When FeV2O4 (Fd-3m) is measured, the volume is 10.79 Å³/atom (diffraction). We ran PBE0 on coulsonite (FeV2O4) and found that its cell volume per atom is 10.8 Å³/atom.

In the lab, TiBe12 (I4/mmm) shows a = 7.35 Å (Mn12Th type). When TiBe12 (space group No. 139) is calculated with PBE0, the unit-cell edge length a is 7.315 Å and the c-axis lattice parameter is 4.123 Å.

As measured, NaCeP2Se6 (P21/c) has a volume of 25.52 Å³/atom (293 K, diffraction). When NaCeP2Se6 (space group No. 14) is calculated with AM05, the cell volume per atom is 25.6 Å³/atom.

We ran DFT-HSE06 on KZn4(BO3)3 (space group P2/c) and found that its E_f is -2.06 eV atom⁻¹.

When Bi2I4O13 (space group No. 19) (with r2SCAN cell and atomic positions) is calculated with r²SCANh, the calculated direct band gap is 4.35 eV.

In the lab, CuAs2O4 (P42/mbc) shows a volume of 14.65 Å³/atom (diffraction). We ran r²SCAN+U on CuAs2O4 (space group P42/mbc) and found that its cell volume per atom is 14.8 Å³/atom.

In the lab, Ni2VSn (Fm-3m) shows a volume of 13.74 Å³/atom (diffraction). We ran DFT-PBE on full-Heusler Ni2VSn and found that its cell volume per atom is 13.9 Å³/atom.

Experiment gives GdSi (Pnma) a = 7.973, b = 3.858, c = 5.753 Å (diffraction, on the paper's own axes). When GdSi (space group Pnma) is calculated with optB86b-vdW, the unit-cell edge length a is 7.985 Å, the b is 3.849 Å and the c-axis lattice parameter is 5.736 Å.

When Cs2W3O9(TeO3) (space group No. 173) is calculated with r²SCAN+rVV10, the shear modulus (isotropic average) is 34.4 GPa, the polycrystalline Young's modulus E is 87.5 GPa, the isotropic Poisson ratio ν is 0.273, the elastic modulus C11 is 170 GPa, the elastic modulus C12 is 67.1 GPa and the elastic modulus C13 is 34.7 GPa.

Experiment gives RbCl (Fm-3m) a volume of 35.60 Å³/atom (diffraction). We ran rev-vdW-DF2 on B1 RbCl and found that its cell volume per atom is 35.4 Å³/atom.

Experimentally, Sn (Fd-3m) has a bulk modulus of 42.5 GPa (semiconducting form). We ran vdW-DF-cx on α-Sn (space group Fd-3m) and found that its bulk elastic modulus is 41 GPa.

When TaB2 (P6/mmm) is measured, the bulk modulus is 336.3 GPa (AlB2-type hexagonal, powder, equation of state from high-pressure X-ray diffraction). When AlB2-type TaB2 is calculated with HSEsol, the bulk elastic modulus is 336 GPa.

In experiments on CdSe (P63mc), the zone-centre LO phonon is 210 cm⁻¹. We ran DFT-PBE on wurtzite CdSe (space group No. 186) (remark: the highest of several in any direction) and found that its LO phonon frequency at Γ is 190 cm^-1.

When OsAl2 (space group I4/mmm) is calculated with HSE06+D3, the calculated bandgap is 1.00 eV.

As measured, Co2FeGe (Fm-3m) has a saturation moment per atom of 1.48 μB (Heusler). When full-Heusler Co2FeGe is calculated with rev-vdW-DF2, the magnetic moment per atom is 1.38 Bohr magnetons per atom.

Measurements on LiF (Fm-3m) find a refractive index of 1.36 (at 3500 nm). When LiF (space group No. 225) is calculated with DFT (LDA) (remark: of the electrons alone, at long wavelengths), the index of refraction is 1.46 and the Δn is 0.000.